Simulation summary

Formula	Symmetry	Case	Functional	Result	experimental value
rhombohedral SbAsTeSe₂	R3m, #160	-	diffusion Monte Carlo on cohesion (with LDA's fixed nodes, against r2SCAN+rVV10)	DMC correction to the cohesive energy -0.21 eV/atom	-
orthorhombic (ClOF₂)(AsF₆)	Pna2₁, #33	-	HSE06	theoretical minimum direct band gap 5.83 eV	-
Ti3NbIn2N2	P3m1	(10-12) surface	PBEsol	surface energy γ 1.9 J m⁻²	-
rhombohedral ScVO₃	R3̄, #148	-	r2SCAN+U	B0 203 GPa	-
hexagonal ordered Mn₅Ge₁.₅Si₁.₅	P6̄2m, #189	-	r2SCAN	theoretical VBM–CBM gap 0.0 eV	-
tetragonal K₂MgF₄	I4/mmm, #139	-	diffusion Monte Carlo on cohesion (with LDA's fixed nodes)	DMC atomization energy per atom 4.35 eV/atom	-
tetragonal MnCoAl₂	I4/mmm, #139	-	r2SCAN	density 5.57 g/cm³; energy above the convex hull of competing phases 80 meV per atom; cohesive energy (E_coh) 4.13 eV/atom; N(EF) 0.40 per eV per atom	-
monoclinic Ca₃Al₂P₄	C2/c, #15	-	r2SCAN	B0 62 GPa	-
LiZrSn	P4/nmm	-	r2SCAN	theoretical VBM–CBM gap 0.0 eV	-
hexagonal chromium dinitride	P6₃/mmc, #194	-	r2SCAN	B0 343 GPa	bulk modulus = 286 GPa (in situ high-pressure X-ray diffraction)
tetragonal Pd₄CuHg₃	P4/mmm, #123	-	r2SCAN	shear elastic modulus 41 GPa; elastic modulus 112 GPa	-
β1-trinickel silicide	-	-	r2SCAN	density 8.13 g/cm³; energy above the convex hull of competing phases -16 meV per atom; N(EF) 0.51 per eV per atom	density = 7.87 g/cm³ (cubic, calculated from X-ray lattice constants)